{"compound": "Bh CoPt", "space_group": "P-6m2", "measured": "CoPt (P4/mmm): volume 13.34 Å³/atom (diffraction)", "method": "PET-OMat-S (machine-learned potential)", "mean atomic volume [A^3/atom]": 13.6}
{"compound": "GaSe", "system": "Si substituting for Ga in a sheet, 1 in 18", "method": "DFT-PBE", "a-axis length [Å]": 3.844, "geometric thickness (center to center of the outermost atoms) [Å]": 4.871, "average distance from the dopant site to its 4 nearest neighbors [Å]": 2.402, "areal strain based on area per atom [%]": 1.024}
{"compound": "alpha-cristobalite SiO2", "space_group": "P41212", "system": "(001) surface, 5.2 Å film", "measured": "SiO2 (amorphous, fused silica): mean surface energy 0.3 J/m² (approximate, solid-vapour)", "method": "DFT-PBE", "remark": "doubtful: it includes the strain energy of another functional's geometry", "E_surf [J/m²]": 1.97}
{"compound": "arsenolamprite (As)", "system": "isolated sheet, 3 layers", "method": "DFT (LDA)", "density of states N(E) averaged over approximately E_F ± 0.2 eV [states/eV per atom]": 0.070}
{"compound": "beta-MoNi4(110)", "system": "4.1 Å film", "method": "MACE-MPA-0 (machine-learned potential)", "E_surf [J/m²]": 2.60}
{"compound": "Co(110)", "space_group": "Fm-3m", "system": "7.4 Å film", "measured": "Co (Fm-3m): mean surface energy 2.282 J/m² (high temperature, near melting point)", "method": "DFT-PBEsol", "E_surf [J/m²]": 2.90}
{"compound": "HfSiC2", "space_group": "R3m", "system": "Nb_Hf defect, under +2.25% of biaxial strain in the (0001) plane (on the ordered crystal's own axes), 1 in 7", "method": "DFT-PBE", "a-axis length [Å]": 3.384, "lattice constant c [Å]": 16.53, "average distance from the dopant site to its 4 nearest neighbors [Å]": 2.065, "volume change per atom [%]": -0.350}
{"compound": "Ti2TaHfSi4", "space_group": "Pmmm", "method": "AM05", "calculated band gap E_g [eV]": 0.00}
{"compound": "antifluorite Na2Se", "space_group": "Fm-3m", "method": "HSE03", "calculated band gap E_g [eV]": 2.84}
{"compound": "infinite-layer CaCuO2", "system": "Na_Ca defect, 1 in 8", "method": "DFT-PBEsol", "substitution energy E_sub [eV]": 3.70}
{"compound": "ordered Ga0.75Al0.25N", "space_group": "P3m1", "system": "C_N defect (site 3 of 4), 1 in 16", "method": "DFT-PBE", "a-axis length [Å]": 3.195, "lattice constant c [Å]": 10.46, "average distance from the dopant site to its 4 nearest neighbors [Å]": 1.974, "volume change per atom [%]": 0.666}
{"compound": "Mg3H2Cl4(100)", "space_group": "I4/mmm", "system": "3.6 Å film", "method": "DFT-PBEsol", "E_surf [J/m²]": 0.29}
{"compound": "ZnSnCTe", "space_group": "R3m", "system": "Sn_Zn^0 defect, 28-atom cell, from the pure elements", "method": "DFT-PBE", "remark": "doubtful: it includes the strain energy of another functional's geometry", "E_form [eV]": 2.47}
{"compound": "ZrN", "space_group": "P63/mmc", "system": "V_Zr^0 defect, 36-atom cell, Zr-rich", "method": "PET-OMAD-S (machine-learned potential)", "E_form [eV]": 5.22}
{"compound": "CdHgSSe", "space_group": "R3m", "method": "HSE03", "calculated band gap E_g [eV]": 0.60}
{"compound": "LaNbO4", "space_group": "I41/a", "system": "(001) surface, 8.6 Å film", "method": "DFT-PBEsol", "ionization potential [eV]": 6.88}
{"compound": "MgZnSe2", "space_group": "R-3m", "method": "DFT (r2SCAN)", "remark": "doubtful", "reciprocal of the direction-averaged inverse hole effective mass [m₀]": 0.564}
{"compound": "NbSiC2", "space_group": "P63mc", "method": "DFT (r2SCAN)", "density of states N(E) averaged over approximately E_F ± 0.4 eV [states/eV per atom]": 0.380}
{"compound": "CdHfO3", "space_group": "Cm", "method": "DFT-PBE", "mean atomic volume [A^3/atom]": 12.8}
{"compound": "In4As3N", "space_group": "Pm-3m", "method": "DFT-PBEsol", "mean atomic volume [A^3/atom]": 20.4}
{"compound": "AlIn2GaO6", "space_group": "R3", "method": "DFT-PBE", "electron effective mass m* [m₀]": 0.20}
{"compound": "LaY2LuO6", "space_group": "P3m1", "method": "DFT (r2SCAN)", "remark": "doubtful: it includes the strain energy of another functional's geometry", "formation energy per atom [eV per atom]": -3.74}
{"compound": "YAgF4(11-20)", "space_group": "R-3m", "system": "7.9 Å film", "method": "DFT-PBE", "E_surf [J/m²]": 0.38}
{"compound": "LaCu2(11-20)", "space_group": "P6/mmm", "system": "8.6 Å film", "method": "DFT-PBEsol", "average nearest-neighbor distance ⟨d_NN⟩ [Å]": 2.623, "slab thickness d between the centres of the outermost atoms [Å]": 6.292, "shortest nearest-neighbor distance [Å]": 2.424}